As measured, Bi (R-3m) has a density of 9750 kg/m³ (at STP). Calculations on bcc elemental bismuth with DFT-PBEsol yield a cell length a of 3.915 Å, a crystal density of 11.56 g/cm³, a mean nearest-neighbour (NN) spacing of 3.391 Å and an average distance from Bi to its 8 nearest neighbors of 3.391 Å. With DFT-PBEsol, we obtain for Heusler VCo2Al (110) (8.0 Å thick film) an average DOS within approximately ±0.2 eV of the Fermi level of 0.848 states/eV per atom, a spin polarization around the Fermi energy of 18.84 % and a maximum spin magnetic moment on a single atom of 0.372 μB. Calculations on the (100) surface of HfTiO4 (I-4m2) (5.8 Å film) with DFT-HSE06 yield an electron affinity of 3.54 eV. With AM05, we obtain for Y2Sc2InN5 (R-3m) (remark: doubtful) a direction-averaged optical dielectric constant of 10.47 and an orientationally averaged refractive index in the long-wavelength limit of 3.235. With HSE06@PBE, we obtain for the (110) surface of cubic SrF2 (Fm-3m) (8.2 Å film) a calculated Eg of 7.50 eV. Calculations on hexagonal SrPtSb (No. 187) with PET-MAD-S 1.6 (machine-learned potential) yield an atomic volume of 26.9 A^3/atom. With DFT-PBE, we obtain for tetragonal Mg2PtAg (110) (No. 123) (8.8 Å thick film) a work function of 4.04 eV. Calculations on monoclinic ordered Sc0.4In0.2Al0.4N (110) (No. 12) (11.7 Å thick film) with DFT-PBE yield a VBM depth below vacuum of 3.49 eV. Calculations on neutral antisite Mo on the W sublattice in a sheet of WMo2S6 (36-atom simulation cell) with DFT-PBEsol yield a vertical distance between the top and bottom atoms of 3.123 Å, an average outward movement of the atoms coordinating the defect site of -0.002 Å and a maximum change in position of a host atom of 0.005 Å. Calculations on rhombohedral ordered Mg0.2Zn0.8O (No. 160) with MACE-MPA-0+D3(BJ) (machine-learned potential) yield a C44 of 35.60 GPa and a ν (Hill average) of 0.361. Calculations on orthorhombic Mg5ZnO6 (010) (No. 65) (6.3 Å thick film) with LAK yield a calculated Eg of 2.80 eV. With DFT-PBE, we obtain for monoclinic MgPb4SnS6 (110) (No. 10) (7.2 Å thick film) a mean nearest-neighbour (NN) spacing of 2.602 Å, a film thickness measured between the outermost atomic centers of 5.661 Å and a minimum interatomic distance of 2.473 Å. When Ag (Fm-3m) is measured, the volume is 17.05 Å³/atom (293 K, diffraction). With EAM (force field), we obtain for fcc metallic silver an atomic volume of 17.1 A^3/atom. Measurements on WS2 (P63/mmc) find an optical gap of 2.01 eV (nanostructure, 1 layer, photoluminescence). Calculations on a nanosheet of hexagonal tungsten(IV) sulfide (No. 194) (1 ML) with HSEsol yield a calculated Eg of 2.43 eV. Calculations on triclinic HfSnGe2O8 (No. 2) with SevenNet-l3i5 (machine-learned potential) yield an atomic volume of 11.2 A^3/atom. With DFT-PBE, we obtain for the (111) surface of L12 Pd3Fe (Pm-3m) (11.2 Å film) a mean nearest-neighbour (NN) spacing of 2.671 Å, a film thickness measured between the outermost atomic centers of 9.001 Å and a minimum interatomic distance of 2.633 Å. With DFT-PBE, we obtain for cubic stannic selenide (001) (No. 227) (5.5 Å thick film) a mean nearest-neighbour (NN) spacing of 2.636 Å, a film thickness measured between the outermost atomic centers of 3.074 Å and a minimum interatomic distance of 2.628 Å. Calculations on monoclinic ordered Hf0.5Ti0.5Nb2MnP2 (No. 6) with RPBE yield an average DOS within approximately ±0.4 eV of the Fermi level of 0.583 states/eV per atom, a spin polarization around the Fermi energy of 1.16 % and a maximum spin magnetic moment on a single atom of 1.909 μB. Calculations on C substituting for N (site 4 of 4) in InB5N6 (Cm) (5.56% C) with HSE06@PBE yield a calculated gap between the highest occupied and lowest unoccupied levels of 1.423 eV, a total magnetic moment per cell of 1 μB and a maximum spin magnetic moment on a single atom of 0.197 μB. With PET-OMat-S (machine-learned potential), we obtain for a neutral Se monovacancy (site 1 of 3) in a sheet of diarsenic triselenide (supercell of 30 atoms, under arsenic-rich conditions) a formation enthalpy of 0.90 eV. With DFT-PBEsol, we obtain for Mn substituting for Ru in tetragonal RuRhAl2 (No. 123) (doped with 25% manganese) an average DOS within approximately ±0.4 eV of the Fermi level of 0.365 states/eV per atom, a spin polarization around the Fermi energy of -32.89 %, a total magnetic moment per cell of 2.94 μB and a maximum spin magnetic moment on a single atom of 2.625 μB. Calculations on monoclinic YScTaNbO8 (No. 3) with MS2 (remark: doubtful: it includes the strain energy of another functional's geometry) yield an enthalpy of mixing ΔH_mix from the P2 end members YScTa2O8 and YScNb2O8 of -0.366 meV per atom. Calculations on a neutral Sc monovacancy (site 3 of 3) in orthorhombic YSc3InN5 (No. 44) (30-atom simulation cell, with respect to the elemental phases) with DFT-PBEsol yield a formation enthalpy of 8.92 eV. Calculations on Zr substituting for Ti in trigonal TiWCN (No. 156) (doped with 25% zirconium) with DFT-HSE06 (remark: doubtful) yield a total magnetic moment per cell of 3.977 μB.